Simulation summary

Within TPSS, a two-dimensional structure of 4H-SnS2 in P6_3mc (1 layer) is found to have an electron affinity of 5.16 eV. In the lab, SnS2 (P-3m1) shows an electron affinity of 4.16 eV (single crystal, 300 K, slight surface contamination, possible band bending, XPS and IPES).
Within RPBE, the (11-20) surface of O3-NaScO2 in R-3m (9.4 Å film) is found to have an electron affinity of 0.69 eV.
A (110)-oriented surface of zincblende Si0.5Ge0.5 in F-43m (9.8 Å film, hydrogen-capped) was studied in HSE06@PBE, where its electron affinity equals 3.15 eV.
A thin film exposing the (010) face of CdAs (about 8 Å thick, with P for the outermost As) was studied in PBEsol, where its electron affinity equals 4.11 eV.
Within rSCAN, a sheet of Hf3Zr2S10 in C2/m (2 layers) is found to have an electron affinity of 5.36 eV.
A (100)-oriented surface of ordered AlP0.2As0.8 in Imm2 (4.0 Å film) was studied in HSE06+D3(BJ), where its electron affinity equals 3.50 eV.
Within r2SCAN, the (100) surface of tetragonal WO3 in P4/ncc (10.5 Å film) is found to have an electron affinity of 7.13 eV. Experiment gives WO3 (P21/c) an electron affinity of 6.4 eV.
Within PBE, the (11-20) surface of CdZnTe2 in R3m (4.5 Å film) is found to have an electron affinity of 3.34 eV.
A (001)-oriented surface of monoclinic HfO2 (10.3 Å film) was studied in HSE06@PBE, where its electron affinity equals 2.76 eV. In the lab, HfO2 (phase not stated) shows an electron affinity of 2.7 eV.
Within HSE06, a (010)-oriented surface of AgBiO2 in C2/m (5.3 Å film) is found to have an electron affinity of 3.15 eV.
A (100)-oriented surface of t-ZrO2 (7.2 Å film) was studied in HSE06@PBE, where its electron affinity equals 1.70 eV. Measurements on ZrO2 (phase not stated) find an electron affinity of 2.4 eV.
Within PBE+D3, a (100)-oriented surface of ordered HgS0.2Te0.8 in Imm2 (9.1 Å film) is found to have an electron affinity of 4.03 eV.
C incorporated on the N sublattice in a sheet of BN (1 in 16) was studied in HSE06, where its electron affinity equals 4.19 eV.
Within HSE06@PBE, a two-dimensional structure of ordered HfSe0.75S1.25 in Cm (2 layers) is found to have an electron affinity of 4.87 eV.
Within PBE, a (010)-oriented surface of GeSi2N4 in P2_1/m (7.4 Å film) is found to have an electron affinity of 4.95 eV.
The (11-20) surface of PbSbAsO6 in P312 (5.2 Å film) was studied in PBE, where its electron affinity equals 4.00 eV.
Within r2SCAN, the (0001) surface of Te in P3121 (6.0 Å film) is found to have an electron affinity of 5.52 eV. When Te (P3121) is measured, the electron affinity is 4.44 eV (298 K).
A (110)-oriented surface of cubic Cs3AlF6 (13.0 Å film) was studied in r2SCAN, where its electron affinity equals 0.90 eV.
Within LDA, the (11-20) surface of MgCdZn2O4 in P3m1 (6.5 Å film) is found to have an electron affinity of 4.72 eV.
Within PBE+D3, a (100)-oriented surface of ordered Sn0.5Ge0.5O2 in Cmmm (12.9 Å film) is found to have an electron affinity of 7.13 eV.
The (11-20) surface of PbSnSeTe in R3m (4.4 Å film) was studied in r2SCAN, where its electron affinity equals 3.48 eV.
A two-dimensional structure of Ge3SSeTe was studied in rev-vdW-DF2 (remark: doubtful), where its electron affinity equals 5.73 eV.
Within LDA, a two-dimensional structure of 2H-WS2 in P6_3/mmc (1 layer) is found to have an electron affinity of 4.02 eV. When WS2 (R3m) is measured, the electron affinity is 3.62 eV (film, 1 layer, inverse photoemission with UPS).
Within PBE+D3(BJ), a (010)-oriented surface of AgBi2S3Br in P2_1/m (6.0 Å film) is found to have an electron affinity of 4.68 eV.
Within HSE06, a two-dimensional structure of ordered Zr0.5Ti0.5SnS2Se2 (remark: doubtful) is found to have an electron affinity of 6.02 eV.
Within PBEsol, a (010)-oriented surface of Ge7C in Cm (7.6 Å film) is found to have an electron affinity of 4.55 eV.
A (0001)-oriented surface of beta-Si3N4 (4.4 Å film) was studied in SCAN, where its electron affinity equals 4.62 eV. In the lab, Si3N4 (amorphous) shows an electron affinity of 2.1 eV.
A two-dimensional structure of CdTiCl6 in C2 (1 layer) was studied in HSEsol, where its electron affinity equals 5.44 eV.
Within PBEsol, the (100) surface of HfTiO4 in P21 (4.9 Å film) is found to have an electron affinity of 4.65 eV.
Within PBE, a two-dimensional structure of ordered W0.5Mo0.5Se0.5S0.5Te (remark: doubtful) is found to have an electron affinity of 4.35 eV.
Within PBEsol, a (100)-oriented surface of HfSnO4 in P-42_1m (9.7 Å film) is found to have an electron affinity of 5.59 eV.
The (11-20) surface of SrBiSbO6 in P312 (8.2 Å film) was studied in HSE06@PBE, where its electron affinity equals 5.65 eV.